Calculated properties

1. LiPbSi in P63/mmc: LAK (remark: doubtful) density of electronic states g(E) within roughly 0.2 eV on either side of the Fermi level 0.345 states/eV per atom
2. K2Si4O9 in P-1: HSE calculated minimum vertical band gap 6.297 eV
3. Sr2HfPbO6 in Fm-3m, No. 225: GGA-PBE average electron effective mass 0.31 m₀
4. β-H2CdO2, (0001) biaxial strain, ε = -2.4%: DFT-LDA volume 9 Å³ per atom [experiment: unstrained H2CdO2 (Cm): volume = 9.85 Å³/atom (diffraction)]
5. Y2O2Te in I4/mmm, No. 139, (001) biaxial strain, ε = +2%: HSE06@PBE calculated band gap 1.7 eV
6. W3NbS4Te4 in P3m1, +1.2% biaxial strain in the (0001) plane: r2SCAN+D3(BJ) (remark: doubtful) density of electronic states g(E) within roughly 0.4 eV on either side of the Fermi level 0.224 states/eV per atom
7. Ta2NbVSi2 in P3m1: PET-OMat-S (machine-learned potential) (remark: without LO-TO splitting) highest Γ-point phonon frequency 419 cm-1
8. Cs2Pb2Cl3Br3 in Pmm2: GGA-PBEsol direction-averaged hole mass m_h (harmonic mean) 0.172 m₀